Computed values

In$_4$P$_3$As [R3m, #160], (11$\bar{2}$0) slab, film thickness 10.5 Å by r²SCAN → ionisation energy 5.32 eV
Au5BiS4 [P-1], (100) surface, 12.1 Å film by mBEEF → ionisation energy 5.47 eV
MgZnO2 [Pmc21], (010) surface, 16.8 Å film by SCAN → ionisation energy 5.22 eV
K$_2$AuCoO$_4$ [Amm2, #38], (0 1 0) slab, film thickness 6.6 Å by HSE → ionisation energy 4.89 eV
B$_2$NP [Pmc2$_1$, #26], (1 1 0) slab, film thickness 10.0 Å by HLE17 → ionisation energy 6.52 eV
Rb2AgRhCl6, (10-10) film, about 12 Å thick (on the ordered crystal's own axes), with Na for the outermost Rb by HISS → ionisation energy 7.24 eV
CsKC$_2$ [Pnma, #62], (0 1 0) slab, film thickness 14.6 Å by HISS → ionisation energy 4.56 eV
Pt3SSe2Te3 [Cm], sheet, 1 layer by OFR2 (remark: doubtful) → ionisation energy 5.79 eV
Rb2CdO2 [Pbcn], (001) surface, 9.4 Å film by HSE → ionisation energy 3.93 eV
RbIrTe2 [R-3m], (11-20) surface, 8.2 Å film by r²SCAN → ionisation energy 3.40 eV
rutile SnO$_2$ [P4$_2$/mnm, #136], (1 0 1) slab, film thickness 8.0 Å by HSE → ionisation energy 8.23 eV; vs experiment: SnO2 (rutile, P42/mnm): ionisation energy 8.5 eV
KO$_3$I [P2$_1$/m, #11], (0 1 0) slab, film thickness 12.7 Å by SCAN → ionisation energy 6.39 eV
Re2SSeTe2 [P-1], sheet, 3 layers by mBEEF → ionisation energy 5.21 eV
CdHg3ZnTe5 [Imm2], (100) surface, 4.5 Å film by HLE16 → ionisation energy 6.54 eV
TiBi$_4$ [C2/c, #15], (0 0 1) slab, film thickness 6.8 Å by HISS → ionisation energy 4.59 eV
NaLiTa$_2$S$_4$ [P$\bar{3}$m1, #164], (11$\bar{2}$0) slab, film thickness 8.3 Å by r²SCAN → ionisation energy 3.75 eV
Bi$_2$STeI$_2$ [Pm, #6], two-dimensional crystal, layer count 3 by HSE06+D3 (remark: doubtful) → ionisation energy 6.59 eV
Sr2SbBr [I41/amd], (110) surface, 9.2 Å film by HSE → ionisation energy 3.92 eV
CrSbS$_3$ [Pnma, #62], (0 0 1) slab, film thickness 18.8 Å by HSE12 → ionisation energy 5.99 eV
CdZn3S2Te2 [P3m1], (11-20) surface, 4.1 Å film by GGA-PBEsol → ionisation energy 5.74 eV
Rb$_2$AgNbS$_4$ [Fddd, #70], (0 1 0) slab, film thickness 16.9 Å by r2SCAN+D3(BJ)-ATM → ionisation energy 5.04 eV
PbSnO$_3$ [R$\bar{3}$, #148], (11$\bar{2}$0) slab, film thickness 10.9 Å by GGA-PBEsol → ionisation energy 6.23 eV
In4Se3S [Pm], sheet, 2 layers by N12 (remark: doubtful) → ionisation energy 5.63 eV
Na$_2$HgF$_4$ [C2/m, #12], (0 0 1) slab, film thickness 5.1 Å by vdW-DF3-opt2 → ionisation energy 6.68 eV
Pb$_4$SnSSe$_4$ [R3m, #160], (11$\bar{2}$0) slab, film thickness 8.5 Å by r²SCAN → ionisation energy 4.59 eV
rock-salt GaN, (1 1 0) slab, film thickness 7.5 Å by HSE → ionisation energy 5.05 eV; vs experiment: GaN (P63mc): ionisation energy 7.5 eV (p-type; sum of electron affinity and band gap)
SnGe3Se3Te [R3m], (11-20) surface, 10.1 Å film by SCAN → ionisation energy 4.95 eV
NH$_4$At [P$\bar{4}$3m, #215], (1 1 0) slab, film thickness 15.4 Å by SG4 → ionisation energy 4.78 eV
TlZnCl3 [C2/m], (001) surface, 9.7 Å film by vdW-DF3-opt1 → ionisation energy 7.27 eV
SrGaBi [Pnma, #62], (0 1 0) slab, film thickness 9.7 Å by PBEsol+D3(BJ) → ionisation energy 3.66 eV
TcCl3 [C2/m], sheet, 2 layers by HSE06+D3(BJ) → ionisation energy 6.47 eV
KBrF$_6$ [R$\bar{3}$m, #166], (11$\bar{2}$0) slab, film thickness 11.5 Å by r2SCAN+rVV10 → ionisation energy 8.49 eV